DFT results

Task: estimate the r2SCAN+D3(BJ) result for C20H17N3O3 (P1) (at 4 gigapascals).
Answer: volume 8 Å³ per atom
In the lab, C20H17N3O3 (P1) at ambient pressure shows a volume of 10.45 Å³/atom (293 K, diffraction).

Task: estimate the r²SCAN result for Sn5Pb3Si2 (Imm2) (-4.5% biaxial strain in the (010) plane, other dimensions held).
Answer: mean distance to the nearest neighbour 2.669 Å, shortest distance from Si to its first shell of neighbours 2.580 Å and longest distance from Si to its first shell of neighbours 2.651 Å

Task: estimate the RPA@PBEsol result for LiCo3C (Pm-3m) (remark: doubtful: it includes the strain energy of another functional's geometry).
Answer: energy of formation 0.1 eV per atom

Task: estimate the vdW-DF2 result for MgRuCuZn (Pmmm) (+1.2% equibiaxial strain in (001)).
Answer: density of states within about 0.2 eV of the Fermi level 0.467 states/eV per atom, mean Fermi velocity 3.959 10⁵ m/s, energy relative to the unstrained cell 2.337 meV/atom and mean in-plane stress, positive in tension 2.061 GPa

Q: What does PBEsol give for Rb2HgSe2 (C2/m) (keeping the Cs2HgSe2 lattice)?
A: The calculated band gap is 1.5 eV.

Task: estimate the HSE06 result for CdZn5Se4Te2 (P31m).
Answer: calculated smallest direct gap 1.873 eV

Q: What does PBEsol give for Cd3S2Se (P6_3mc)?
A: The energy of formation is -0.6 eV per atom.

Task: estimate the rigid-ion Morse (force field) result for Ba3NiO4 (R-3c) (+1% equibiaxial strain in (0001)).
Answer: energy relative to the unstrained cell 1.482 meV/atom and mean in-plane stress, positive in tension 1.229 GPa

Task: estimate the PBEsol result for Ge5S3Se2 (Immm).
Answer: volume 20 Å³ per atom

Q: What does PBEsol give for MoCo7 (P-6m2)?
A: The volume is 11 Å³ per atom.

Q: What does optB88-vdW give for SrB6 (Pm-3m)?
A: The volume is 10 Å³ per atom.

Q: What does HSE06 give for TaVSe5 (P-1)?
A: The calculated band gap is 0.0 eV.